When GeTiO4 (P63mc) is calculated with r2SCAN, the lattice constant a is 5.764 Å, the lattice constant c is 9.400 Å, the density is 2.265 g/cm³ and the mean distance to the nearest neighbour is 1.743 Å.
When orthorhombic Rb₂Sr₂Cl₃I₃ (Pmmm, No. 47) is calculated with rev-vdW-DF2, the energy of formation is -2.13 eV/atom.
When trigonal Te ((0001) biaxial strain, ε = +1%) is calculated with CHGNet 0.3.0 (machine-learned potential) (remark: doubtful: it relaxed to a cell whose proportions differ from the given one's by over 8%), the energy relative to the unstrained cell is 0.167 meV/atom and the mean in-plane stress, positive in tension is 0.068 GPa.
We ran EAM (force field) on tetragonal CoAgCuAl (I4̄m2, No. 119) ((001) biaxial strain, ε = -2%) and found that its volume is 14.3 Å³/atom.
When rock-salt PbSe (Fm-3m) is calculated with PW91, the calculated band gap is 0.44 eV. As measured, it has a band gap of 0.26 eV (295 K, optical absorption edge).
When hexagonal RbNiCl₃ (P6₃/mmc, No. 194) (ε_biax = -2.25% in the (0001) plane, all other strains zero) is calculated with PBE, the net moment is 0.40 μB/atom.
We ran revPBE+D3(BJ) on orthorhombic GeF₂ (Pnma, No. 62) and found that its mean electron mass is 1.03 m_e.
We ran PBE on Ba2YTaO6 (Fm-3m) and found that its static permittivity is 61.0. Measurements on Ba2YTaO6 (Fm-3m) find a static permittivity of 37.3 (ceramic, microwave frequency).
We ran r2SCAN on monoclinic Mg₆S₃Se₂Te (Cm, No. 8) and found that its mean electron mass is 0.25 m_e.
We ran PET-OMAD-S (machine-learned potential) on tetragonal ZrHfO₄ (P4̄m2, No. 115) (at 12 GPa) (remark: without LO-TO splitting) and found that its top optical phonon is 694 cm-1.
When orthorhombic LiMgN (Pnma, No. 62) ((100) biaxial strain, ε = -1.5%) is calculated with PBE, the calculated band gap is 2.32 eV. Experiment gives unstrained LiMgN (alloy, Fm-3m) a band gap of 3.3 eV.
When monoclinic RuCo₂Cu (Cm, No. 8) is calculated with SevenNet-0 (machine-learned potential), the lowest optical phonon at the zone centre (negative if imaginary) is 96.13 cm⁻¹.